Simulation summary

In5Al3P4As4 (Cm) | DFT-r2SCAN | cell volume per atom: 24.9 Å³/atom
α-quartz SiO$_{2}$, ε$_{biax}$ = -1.6% in the (0001) plane | PET-OMat-S (machine-learned potential) | cell volume per atom: 12.9 Å³/atom [measured: unstrained SiO2 (P3221): volume = 12.54 Å³/atom (diffraction)]
Fe$_{2}$Co$_{3}$Ni$_{3}$ (No. 99) | EAM (force field) | cell volume per atom: 11.2 Å³/atom
cubic perovskite SrFeO3 (Pm-3m) | MACE-MPA-0 (machine-learned potential) | cell volume per atom: 12.1 Å³/atom
Rh$_{4}$Ni$_{4}$Zn$_{5}$C$_{4}$ (No. 65) | DFT-PBE | cell volume per atom: 11.4 Å³/atom
Ta$_{4}$Co$_{7}$Cu (No. 12), ε$_{biax}$ = -0.5% in the (100) plane | MACE-MPA-0 (machine-learned potential) | cell volume per atom: 12.7 Å³/atom
Ga$_{2}$NSb (No. 115) | PET-OMAD-S (machine-learned potential) | cell volume per atom: 18.6 Å³/atom
CsRbSnI$_{6}$ (No. 216), +1.5% [111] uniaxial strain | PET-OMAD-S+D3(BJ) (machine-learned potential) | cell volume per atom: 39.1 Å³/atom